Calculated properties

FeNiP$_2$Cl$_2$ (Pm), under an applied pressure of 6 GPa by PBEsol => density of states within about 0.2 eV of the Fermi level 0.525 states/eV per atom
Ca$_2$ScNbO$_6$ (P4/mmm), under an applied pressure of 1.5 GPa by vdW-DF => calculated band gap 1.21 eV
Hg$_2$Zn$_2$Se$_3$Te (Pm) by Stillinger-Weber (force field) => volume 26.8 Å³ per atom
Mg$_2$SnGeO$_6$ (R3) by PBE (remark: doubtful) => hole mass (harmonic mean over directions) 1.978 m_e
WMoCo$_6$ (P-6m2), biaxial ε$_∥$ = +1.6%, (11-20) plane by PBE => density of states within about 0.2 eV of the Fermi level 0.749 states/eV per atom, spin polarisation near the Fermi level -11.66 %, largest spin moment on one atom 0.418 μB, energy relative to the unstrained cell 9.210 meV/atom, mean in-plane stress, positive in tension 8.005 GPa
quartz-type GeO$_2$ by HSE03 => calculated band gap 4.81 eV [measured: band gap = 6.6 eV (hexagonal, quartz type)]
LiRuSn$_4$ (I4/mcm) by PBEsol => density of states within about 0.4 eV of the Fermi level 0.356 states/eV per atom
PtCuIn (F-43m) by PBE => lowest optical phonon at the zone centre (negative if imaginary) 115.5 cm⁻¹
spinel CdCr2S4 (Fd-3m), -1% biaxial strain in the (001) plane by HSE06 => largest spin moment on one atom 2.865 μB [measured: unstrained CdCr2S4 (normal cubic spinel, Fd-3m): ordered moment = 3 μB (single crystal, for Cr, 2 K, SQUID magnetometry)]
NaTl (P4/mmm), atomic ordering with Pm-3m symmetry by PBE => density 6.632 g/cm³, mean distance to the nearest neighbour 3.332 Å
CdZnSe$_2$ (P3m1), under an applied pressure of 2 GPa by PW91 => calculated band gap 0.83 eV [measured: CdZnSe2 (alloy, F-43m) at ambient pressure: band gap = 2.1 eV (experimental value quoted from Adachi's 2009 compilation)]
ScTaGe$_2$Te$_2$ (P4mm) by RPBE (remark: doubtful: it includes the strain energy of another functional's geometry) => energy of formation -0.42 eV per atom
Sc3AlN4 (P-43m), +1.5% uniaxial strain along [110], other dimensions held by B3LYP => calculated band gap 4.05 eV
ZnCd$_3$O$_4$ (P-43m), +1.5% uniaxial deformation along [001] by PBEsol+D3 => energy relative to the unstrained cell 0.112 meV/atom, uniaxial stress, positive in tension 0.224 GPa
WC-type NbN by PBE => density 8.169 g/cm³, mean distance to the nearest neighbour 2.231 Å, lattice constant a 2.954 Å, lattice constant c 2.875 Å, shortest distance from Nb to another atom 2.231 Å [measured: a = 2.95, c = 2.772 Å (WC type, N-deficient, NbN0.80-NbN0.90); NbN (fcc, Fm-3m): density = 8.47 g/cm³]
HgZnTe$_2$ (P3m1), P3m1-type order, 17% pairs of dissimilar atoms by PBE => energy of formation -0.29 eV per atom